First-principles data

Q: What does r²SCAN+U+rVV10 give for Co₁₀Ge₃O₁₆ [R3̄m]?
A: The net moment is 0.41 μB/atom.

Task: estimate the r²SCAN+rVV10 result for AlSb₂Te₂BrCl₄ [C2/c].
Answer: volume 28.9 Å³/atom
Experimentally, AlSb2Te2BrCl4 (C2/c) has a volume of 28.50 Å³/atom (100 K, diffraction).

Q: What does r2SCAN meta-GGA give for CsTa(BO3)2 [I41/amd]?
A: The volume is 15.6 Å³/atom.
Experimentally, CsTa(BO3)2 (Pmn21) has a volume of 14.41 Å³/atom (diffraction).

Task: estimate the r2SCAN meta-GGA result for Sr₂CuF₆ [P2₁].
Answer: net moment 0.00 μB/atom

Q: What does r²SCAN+rVV10 give for Cs₂CuTaS₄ [Fddd]?
A: The volume is 30.1 Å³/atom.

Q: What does r2SCAN meta-GGA give for Ti₂In₃ [P4/m]?
A: The volume is 19.7 Å³/atom.

Task: estimate the HSE06 hybrid DFT result for lithium metaborate [P2₁/c].
Answer: calculated band gap 7.74 eV
As measured, it has an optical gap of 7.56 eV (vacuum-UV transmission cutoff).

Task: estimate the DD-r²SCANH with spin-orbit coupling result for tin monoxide [P6₃cm].
Answer: calculated band gap 1.56 eV
Experiment gives SnO (P4/nmm) a band gap of 0.7 eV (indirect, approximate).

Q: What does r2SCAN meta-GGA give for LuOCl [P4/nmm]?
A: The volume is 16.3 Å³/atom.

Task: estimate the r2SCAN meta-GGA result for tetragonal dimanganese boride.
Answer: net moment 0.02 μB/atom

Q: What does r²SCAN+U give for CaAgVO₄ [Imma]?
A: The density is 4.68 g/cm³ and the energy above competing phases is 34 meV/atom.

Q: What does r²SCAN+D4 give for uzonite (tetraarsenic pentasulfide)?
A: The density is 3.32 g/cm³ and the energy above competing phases is 7 meV/atom.
Experimentally, it has a density of 3.385 g/cm³ (uzonite).